Simulation summary

* α-Mg3Sb2, +0.8% uniaxial strain along [0001]: PET-OMat-S (machine-learned potential) volume per atom 27 Å^3/atom [measured: unstrained Mg3Sb2 (P-3m1): volume 26.18 Å³/atom (diffraction)]